Calculated properties

With r2SCAN+rVV10, we obtain for NbHfSc2Ba6O12Br2 in P4mm a ρ of 6.21 g cm⁻³, an energy relative to competing phases of 32 meV/atom, a crystal binding energy relative to isolated atoms of 6.35 eV per atom and an electronic DOS g(E_F) of 0.08 per eV per atom. Calculations on BeCuAgSiTe4 in I-4 with r2SCAN+rVV10 yield a formation enthalpy of -0.18 eV per atom. Calculations on the (001) face of Au4Ta3 in I4/mmm with PBEsol yield a surface energy of 1.33 J/m2. With r²SCAN, we obtain for Hf18Zn17N36 in P3m1 a ρ of 9.25 g cm⁻³, an energy relative to competing phases of 53 meV/atom, a crystal binding energy relative to isolated atoms of 5.53 eV per atom and an electronic DOS g(E_F) of 0.23 per eV per atom. With r²SCAN, we obtain for the (112) face of ordered In1.5Ga0.5S3 in I4_1/amd a surface energy of 0.40 J/m2. With HSE06, we obtain for Cd7Hg8CuO16 in C2/m a ρ of 8.70 g cm⁻³ and an energy relative to competing phases of 24 meV/atom. Calculations on the (001) face of Pt8Ge5As3Se8 in P1 with the study of adsorption in HSE06+D4 (starting from r2SCAN's structures) (remark: on one of two sides that nearly tie) yield an adsorption energy of sulfur from HSE06 with the D4 dispersion correction of 0.54 eV and a ΔE_H* − ΔE_S* at the HSE06-D4 level of -0.97 eV. Calculations on Tc2Cu4Sr3O5S4 in C2/m with r²SCAN yield a largest local moment of 1.55 μ_B, a magnetization of 0.00 T and a magnetic energy difference ΔE = E_other − E_FM (lowest-energy other order) of -139 meV per magnetic atom. Calculations on RbMo2O4F5 in Imm2 with HSE06+D3 yield a computed bandgap of 4.54 eV. Experimentally, WO3 (P21/c) has a formation enthalpy of -842.9 kJ/mol, or -2.184 eV/atom. Calculations on WO3 (tungsten(VI) oxide) in P2/c with r²SCAN yield a formation enthalpy of -2.23 eV per atom. With r2SCAN+rVV10, we obtain for the (0001) face of ZrSeS in P-31m a surface energy of 0.15 J/m2. Calculations on Al2MgTeSeS2 in R3m with r2SCAN+rVV10 yield a ρ of 3.42 g cm⁻³, an energy relative to competing phases of 21 meV/atom and a crystal binding energy relative to isolated atoms of 4.10 eV per atom. With r²SCAN, we obtain for the (100) face of BiAg5F8 in I-4m2 a surface energy of 0.43 J/m2. With r2SCAN0, we obtain for RhCa16Cs15I16Br32 in Cm a V/N of 39.3 Å³/atom. Calculations on TmZrGa4 in I-4m2 with r²SCAN (remark: 4f levels left out) yield a computed bandgap of 0.00 eV. With r2SCAN+U, we obtain for Mn8Ca3NaO16 in Pm a largest local moment of 3.36 μ_B, a magnetization of 0.00 T and a magnetic energy difference ΔE = E_other − E_FM (lowest-energy other order) of -21 meV per magnetic atom. With r²SCAN, we obtain for the (31-4) face of Ca8As2S5 in C2/m a VBM depth below vacuum of 3.35 eV. With r²SCAN, we obtain for the (111) face of half-Heusler NiMgSb in F-43m (spin-unpolarized) a surface energy of 1.09 J/m2. Measurements on SrAl2O4 (P21) find an optical gap of 6.5 eV (onset of fundamental absorption in VUV spectra). With HSE06, we obtain for monoclinic strontium aluminate a computed minimum direct band gap of 6.10 eV. Calculations on Al7LiO2N6 in Pbam with r²SCAN yield a flatness of the minimum-surface-energy crystal shape of 4.33 and a Wulff area ratio A_{hkl}/A_total for the dominant form of 69 %. With r2SCAN+rVV10, we obtain for GaMgOSCl in P-3m1 a ρ of 3.33 g cm⁻³, an energy relative to competing phases of 76 meV/atom and a crystal binding energy relative to isolated atoms of 4.24 eV per atom. Calculations on K3N3S in Pnma with r2SCAN+rVV10 yield a total magnetic moment per atom of 0.00 Bohr magnetons per atom. Calculations on In2P3N7 in P-42_1m with QSGW yield a QSGW direct band gap of 4.36 eV. Experimentally, Ti5Ge3 (P63/mcm) has a formation enthalpy of -558 kJ/mol (give or take 0.052, by the third law with an estimated entropy, at 298 K, by Knudsen effusion mass spectrometry). With PBEsol, we obtain for Ti5Ge3 in I4/mcm a formation enthalpy of -0.73 eV per atom. With r²SCAN, we obtain for Sn3Pt10Co2Ca in P4/mmm a shear elastic modulus of 68 GPa and a Young's modulus E of 181 GPa. With r²SCAN, we obtain for HgLiBO3 in P3 a V/N of 11.4 Å³/atom. Calculations on Hf4PbO2 in P63/mmc with r²SCAN yield a formation enthalpy of -1.44 eV per atom. With HSE06, we obtain for Hf2Ac2O7 in Fd-3m a computed minimum direct band gap of 5.95 eV, a ρ of 9.33 g cm⁻³ and an energy relative to competing phases of -52 meV/atom. With r²SCAN, we obtain for a neutral O vacancy in Nb3Ni5O12 in R3 (O-rich regime) a formation enthalpy of 4.11 eV. With r²SCAN, we obtain for Cu6Mg4Ba2Si3 in R-3m a formation enthalpy of -0.23 eV per atom. Calculations on BaIr2O6 in R3 with r²SCAN yield a shear elastic modulus of 45 GPa and a Young's modulus E of 116 GPa. With HSEsol, we obtain for In19CuBi12O48 in P-1 a computed bandgap of 1.97 eV.